{"compound": "tetragonal rubidium indium selenide", "space_group": "I4/mcm", "method": "r2SCAN", "r2SCAN high-frequency relative permittivity": 5.15}
{"compound": "(HPOF2)(PF3)", "space_group": "P21/m", "method": "r2SCAN+rVV10", "atomic volume [A^3/atom]": 14.2}
{"compound": "cubic AlLiRb2F6", "space_group": "Fm-3m", "method": "PBE0", "atomic volume [A^3/atom]": 13.5}
{"compound": "K6Co4O11", "space_group": "C2/m", "method": "r2SCAN+U", "magnetic moment [μ_B/atom]": 0.00}
{"compound": "BeMnCrO4", "space_group": "Pnma", "method": "r2SCAN", "atomic volume [A^3/atom]": 9.2}
{"compound": "BaLu2ZnO5", "space_group": "Pnma", "system": "start: r²SCAN", "method": "G0W0 from r2SCAN", "G0W0-corrected r2SCAN minimum direct band gap [eV]": 5.15, "r2SCAN-based G0W0 direct–fundamental gap difference [eV]": 0.00}
{"compound": "cubic Ga4Mo", "space_group": "F-43m", "method": "r2SCAN", "density [g/cm3]": 7.46, "decomposition energy ΔEd (compound minus competing phases) [meV atom⁻¹]": 169, "E_coh per atom [eV per atom]": 3.40, "density of states at the Fermi level [per eV per atom]": 0.24}
{"compound": "monoclinic SnPt3Ni4V2", "space_group": "C2/m", "method": "PBE", "heat of formation [eV per atom]": -0.32}
{"compound": "rhombohedral AgAsO3", "space_group": "R-3", "method": "r2SCAN", "magnetic moment [μ_B/atom]": 0.00}
{"compound": "vacancy-ordered double perovskite cesium hexabromoplatinate(IV)", "space_group": "Fm-3m", "system": "start: r²SCAN", "method": "GW (G0W0 from r2SCAN)", "computed bandgap energy [eV]": 3.53, "measured": "optical gap 1.88 eV (powder)"}
{"compound": "cubic TaTl3S4", "space_group": "P-43m", "method": "r2SCAN+rVV10", "magnetic moment [μ_B/atom]": 0.00}
{"compound": "LiMgGaH6", "space_group": "P42nm", "method": "r2SCAN", "density [g/cm3]": 2.19, "decomposition energy ΔEd (compound minus competing phases) [meV atom⁻¹]": 100, "E_coh per atom [eV per atom]": 2.33}
{"compound": "orthorhombic Dy2TeS2", "space_group": "Immm", "method": "r2SCAN", "remark": "4f moments left out", "magnetic moment [μ_B/atom]": 0.00}
{"compound": "K2TaTlPo4", "space_group": "I-42m", "method": "r2SCAN+rVV10", "magnetic moment [μ_B/atom]": 0.00}
{"compound": "monoclinic HfCuKSe3", "space_group": "P2_1/m", "method": "r2SCAN+rVV10", "density [g/cm3]": 5.90, "decomposition energy ΔEd (compound minus competing phases) [meV atom⁻¹]": -26, "E_coh per atom [eV per atom]": 4.60}
{"compound": "monoclinic diiron triselenide", "space_group": "C2/m", "method": "r2SCAN", "density [g/cm3]": 4.43, "E_coh per atom [eV per atom]": 3.74}